Simulation summary

We ran AM05 on YNbN2 (Pnma) and found that its density of states within about 0.4 eV of the Fermi energy is 0.270 states/eV per atom. We ran LDA on RhPdZnAl (110) (P4mm) (8.5 Å film) (remark: doubtful: it includes the strain energy of another functional's geometry) and found that its surface energy is 1.87 J m-2. We ran PBEsol on HoNi2B2C (100) (I4/mmm) (5.2 Å film) and found that its ⟨d_NN⟩ is 1.819 Å, its geometric slab thickness excluding atomic radii is 3.688 Å and its minimum distance between any two atoms is 1.449 Å. We ran PBEsol on TiSiO4 (F-43m) and found that its average high-frequency dielectric constant is 2.598, its direction-averaged n(0) is 1.612 and its refractive index difference n_e − n_o is 0.000. When Ca2Pd2Bi (010) (C2/c) (5.6 Å film) is calculated with PBEsol, the work function φ is 3.57 eV. When ordered PbSe0.4Te0.6 (R-3m) is calculated with r²SCAN+rVV10, the theoretical E_g^dir is 0.767 eV. When the (001) surface of FrGaS2 (C2/c) (5.4 Å film) is calculated with PBEsol, the CBM depth below vacuum is 2.07 eV. We ran BEEF-vdW on the Cd_Bi defect in Ca5Bi3 (P63/mcm) (1 in 12) and found that its density of states within about 0.4 eV of the Fermi energy is 0.372 states/eV per atom. When the O_B defect in CrB-type NiB (12.5% O) is calculated with PBEsol+DMFT, the largest lasting magnetic moment of any d shell in the paramagnetic regime is 0.050 Bohr magnetons and the largest instantaneous d-shell magnetic moment is 1.066 Bohr magnetons. When SrZnF4 (C2/c) is calculated with vdW-DF3-opt2, the theoretical widest band gap in the vicinity of the Fermi level is 5.043 eV and the theoretical highest occupied to lowest unoccupied eigenvalue gap is 5.043 eV. We ran HSE06 on Cu substituting for Zn in HfZnAl2 (P4/mmm) (1 in 8) and found that its density of states within about 0.4 eV of the Fermi energy is 0.217 states/eV per atom. We ran LDA on a sheet of InSbS4 (P2/m) (3 layers) and found that its CBM depth below vacuum is 6.24 eV. When ThCr2Si2-type SrRh2As2 is calculated with HISS, the theoretical energy gap is 0.00 eV. When the Ir_Ga defect in 2H beta-GaSe (1 in 16) is calculated with HSE06+D3(BJ) (remark: doubtful), the total spin magnetic moment of the cell is 0.500 Bohr magnetons and the largest on-site spin moment is 0.235 Bohr magnetons. When TiNbCo4Al2 (P4/mmm) is calculated with OFR2, the theoretical energy gap is 0.00 eV. When MgBeC2N4 (C222) is calculated with HSE06 (remark: doubtful: it includes the strain energy of another functional's geometry), the enthalpy of mixing ΔH_mix from the I-4m2 end members BeCN2 and MgCN2 is -0.793 meV atom⁻¹. When Cd substituting for Ga (8-fold site) in Y2Pt4NiGa3 (C222) (1 in 9) is calculated with r2SCAN, the lattice constant a is 5.674 Å, the b-axis lattice constant is 5.690 Å, the unit cell dimension c is 11.13 Å, the doped-site bond distance d_avg, averaged over the 8 nearest neighbours is 2.763 Å and the relative change in volume per atom is 0.975 %. When the V_Au^{×} defect (site 3 of 3) in AuSn3 (C2) (32-atom cell, Sn-rich) is calculated with PBEsol, the formation energy E_f is 0.32 eV. When the Sn_S defect in CuCNS (P63mc) (1 in 8) is calculated with PBEsol (remark: doubtful), the theoretical widest band gap in the vicinity of the Fermi level is 0.615 eV. When undoped CuCNS (P63mc) is measured, the band gap is 3.6 eV. We ran vdW-DF on the Hf_Lu defect in Lu2MnSe4 (I41/amd) (1 in 8) (remark: doubtful: the moment doesn't fit the electron count, so bands are partly filled on this k-mesh) and found that its total spin magnetic moment of the cell is 19.12 Bohr magnetons and its largest on-site spin moment is 4.303 Bohr magnetons. When δ-NbNi3 (001) (13.5 Å film) is calculated with r2SCAN, the density of states within about 0.2 eV of the Fermi energy is 0.621 states/eV per atom. When the V_Si^{×} defect in α-cristobalite SiO2 (P41212) (24-atom cell) is calculated with PBEsol, the total spin magnetic moment of the cell is 4 Bohr magnetons, the largest on-site spin moment is 0.768 Bohr magnetons and the median photon energy hν for optical transitions is 2.489 eV. We ran HSE06 on the V_Sr^{×} defect in SrHf2N3 (Immm) (30-atom cell) and found that its density of states within about 0.4 eV of the Fermi energy is 0.189 states/eV per atom. When Cu substituting for Au in CaPdAu (C2/m) (1 in 12) is calculated with PBEsol, the density of states within about 0.4 eV of the Fermi energy is 0.357 states/eV per atom. When a (010)-oriented film of Ir2MnTe6 (about 8 Å thick (on the ordered crystal's own axes), with Rh for the outermost Ir) is calculated with PBEsol, the ⟨d_NN⟩ is 2.534 Å, the z_max − z_min of the atomic positions is 5.981 Å and the substituent–host NN distance in the slab is 2.479 Å. We ran r2SCAN on FrYS2 (R-3m) and found that its volume is 30.0 Å3/atom. We ran PBEsol on the V_Zr^{×} defect (site 2 of 2) in ZrCuGa (Imm2) (24-atom cell, from the pure elements) and found that its formation energy E_f is 3.41 eV. When the V_Pt^{×} defect (10-fold site) in LaPt4Zn6 (P-6m2) (33-atom cell) is calculated with optB88-vdW, the density of states within about 0.4 eV of the Fermi energy is 0.373 states/eV per atom. When Pd2AgSn4 (C2/m) is calculated with TM, the density of states within about 0.4 eV of the Fermi energy is 0.375 states/eV per atom. When the V_Rb^{×} defect in RbLaS2 (R-3m) (28-atom cell) is calculated with HSE06, the theoretical widest band gap in the vicinity of the Fermi level is 3.548 eV, the theoretical highest occupied to lowest unoccupied eigenvalue gap is 0.000 eV, the total spin magnetic moment of the cell is 0.999 Bohr magnetons and the largest on-site spin moment is 0.073 Bohr magnetons. When RbLaS2 (R-3m) is measured, the band gap is 3.84 eV (doped, band edge in photoluminescence excitation). We ran HSE06 on ordered Zr0.5Ti0.5O2 (100) (P-421m) (4.7 Å film) and found that its theoretical energy gap is 5.27 eV. Experiment gives bulk Zr0.5Ti0.5O2 (alloy, Pbcn) a band gap of 3.65 eV (diffuse reflectance at room temperature). We ran PBEsol on a neutral Al interstitial in Ga2AlAs3 (Cc) (48-atom cell, from the pure elements) and found that its formation energy E_f is 2.47 eV.